DFT-PBE run on ZrO2 (zirconium(IV) oxide) (P42/nmc) finished: bulk modulus = 167 GPa [measured: ZrO2 (ZrO2 type, 7-coordinated, P21/c): bulk modulus 210 GPa]
GFN1-xTB (tight binding) run on W2MoNbS8 (P-6m2) finished: bulk modulus = 58 GPa
LAK run on Pd (palladium) (Fm-3m) finished: bulk modulus = 131 GPa [measured: bulk modulus 195 GPa (fcc, 0 K)]
MACE-MPA-0 (machine-learned potential) run on NaLaSn2O6 (C2/m) finished: bulk modulus = 47 GPa
DFT-PBE run on Co (cobalt metal) (Fm-3m) finished: bulk modulus = 214 GPa [measured: bulk modulus 182 GPa (300 K)]
DFT-PBE run on Cs2GeF6 (caesium hexafluorogermanate) (Fm-3m) finished: bulk modulus = 15 GPa
MACE-MPA-0 (machine-learned potential) run on Nb3CO2 (P-3m1) finished: bulk modulus = 239 GPa
PET-OMat-S (machine-learned potential) run on VTi2NiSi4 (Pm) finished: bulk modulus = 147 GPa
SevenNet-0 (machine-learned potential) run on CoNi2Al6 (P-3m1) finished: bulk modulus = 130 GPa
DFT-PBE run on Pt (Fm-3m) finished: bulk modulus = 246 GPa [measured: bulk modulus 278.3 GPa (300 K)]
PET-OMat-S (machine-learned potential) run on Mn2PdNi5 (Pmmm) finished: bulk modulus = 172 GPa
PET-OMat-S (machine-learned potential) run on Hg4Zn2Se3Te3 (Pm) finished: bulk modulus = 39 GPa
DFT-PBEsol run on LiAgIn2Se4 (I-4) finished: bulk modulus = 41 GPa
PET-OMAD-S (machine-learned potential) run on Ru5Pt (P-6m2) finished: bulk modulus = 308 GPa
PET-MAD-S 1.6 (machine-learned potential) run on W2NbCN2 (Pm) finished: bulk modulus = 289 GPa
optB88-vdW run on BAl3P2As2 (P3m1) finished: bulk modulus = 82 GPa